Computed values

Task: estimate the GGA-PBEsol result for Cs$_{2}$Pd$_{3}$Se$_{4}$ [Fmmm].
Answer: atomic volume 28.3 Å3/atom

Task: estimate the MACE-MPA-0 (machine-learned potential) result for ZrNbCB [P4/mmm].
Answer: atomic volume 13.0 Å3/atom

Task: estimate the HSE result for Hf$_{2}$GaC [P6$_{3}$/mmc].
Answer: atomic volume 16.3 Å3/atom

Q: What does MS-B86bl give for W3Nb [Pm-3n]?
A: The atomic volume is 16.6 Å3/atom.

Task: estimate the CHGNet 0.3.0 (machine-learned potential) result for LiI (lithium iodide) [P6$_{3}$/mmc].
Answer: atomic volume 32.2 Å3/atom
Experimentally, LiI (Fm-3m) has a volume of 27.00 Å³/atom (diffraction).

Task: estimate the PET-MAD-S 1.6 (machine-learned potential) result for Ta$_{10}$MoW [C2/m].
Answer: atomic volume 17.7 Å3/atom

Q: What does r²SCAN give for MgHg4S5 [I-4m2]?
A: The atomic volume is 25.3 Å3/atom.

Q: What does rigid-ion Morse (force field) give for Li$_{2}$BaGeO$_{4}$ [I$\bar{4}$2m]?
A: The atomic volume is 13.0 Å3/atom.

Q: What does r2SCAN+D3(BJ) give for InAl$_{4}$Sb$_{3}$As$_{2}$ [I$\bar{4}$m2]?
A: The atomic volume is 27.5 Å3/atom.

Q: What does PET-OMat-S (machine-learned potential) give for MgCd4Te5 [I-4]?
A: The atomic volume is 36.0 Å3/atom.

Q: What does GGA-PBEsol give for Cu$_{2}$SiO$_{4}$ [I$\bar{4}$2d] ((001) plane strained biaxially by +0.8%) (remark: doubtful)?
A: The atomic volume is 11.1 Å3/atom.

Q: What does GFN1-xTB (tight binding) give for NbWS$_{4}$ [P2/m]?
A: The atomic volume is 16.3 Å3/atom.

Task: estimate the rev-vdW-DF2 result for TaNi$_{6}$Sn [P4/mmm].
Answer: atomic volume 12.5 Å3/atom

Task: estimate the GGA-PBEsol result for YB [P2$_{1}$/m].
Answer: atomic volume 17.8 Å3/atom

Task: estimate the r²SCAN result for MgPtSi [F$\bar{4}$3m].
Answer: atomic volume 17.4 Å3/atom

Q: What does r²SCAN give for MgZnPbSnTe$_{4}$ [P2/m]?
A: The atomic volume is 29.2 Å3/atom.

Task: estimate the r²SCAN result for Al$_{2}$ZnSnN$_{4}$ [Pm].
Answer: atomic volume 11.9 Å3/atom

Q: What does rVV10 give for Nb$_{8}$Te$_{3}$Se [I4mm]?
A: The atomic volume is 22.0 Å3/atom.

Q: What does PET-MAD-S 1.6 (machine-learned potential) give for Mg$_{4}$LaAl$_{3}$ [P4/mmm]?
A: The atomic volume is 23.9 Å3/atom.

Q: What does PET-OMAD-S (machine-learned potential) give for TiAu4 [I4/m] (+1.6% biaxial strain in the (110) plane)?
A: The atomic volume is 16.7 Å3/atom.

Task: estimate the r2SCAN+D3(BJ)-ATM result for Bi$_{2}$STeCl$_{2}$ [P3m1] (-1% axial strain in the [0001] direction).
Answer: atomic volume 30.6 Å3/atom

Q: What does HSE give for Sc$_{2}$ZrPdPt$_{2}$ [C2/c] ((001) plane strained biaxially by +1%)?
A: The atomic volume is 18.9 Å3/atom.

Task: estimate the PET-OMAD-S (machine-learned potential) result for ScPtAs [F$\bar{4}$3m].
Answer: atomic volume 18.9 Å3/atom

Task: estimate the r²SCAN result for BaRh$_{2}$GaAs [I4mm].
Answer: atomic volume 21.4 Å3/atom

Q: What does PET-OMAD-S (machine-learned potential) give for epsilon-Au$_{3}$In (at a pressure of 9 GPa)?
A: The atomic volume is 16.8 Å3/atom.
When Au3In (Pmmn) at ambient pressure is measured, the volume is 17.98 Å³/atom (diffraction).

Task: estimate the HSE result for Hf$_{4}$AlPb [I422].
Answer: atomic volume 21.7 Å3/atom

Q: What does rMS-RPBEl give for BaCu$_{2}$HfTe$_{4}$ [I222]?
A: The atomic volume is 34.1 Å3/atom.

Q: What does r2SCANh+SOC give for RbAg$_{2}$YCl$_{6}$ [R$\bar{3}$]?
A: The atomic volume is 31.7 Å3/atom.

Task: estimate the MACE-MPA-0 (machine-learned potential) result for NaAg$_{3}$HfS$_{4}$ [P$\bar{4}$3m].
Answer: atomic volume 26.1 Å3/atom

Q: What does PET-MAD-S 1.6 (machine-learned potential) give for SrPd$_{2}$Au$_{4}$ [I4/mmm]?
A: The atomic volume is 19.3 Å3/atom.

Q: What does r²SCAN give for B2 RhAl [Pm-3m] (-2% uniaxial strain along [110])?
A: The atomic volume is 13.1 Å3/atom.

Task: estimate the r²SCAN result for GaZrN$_{2}$ [C2/m].
Answer: atomic volume 11.4 Å3/atom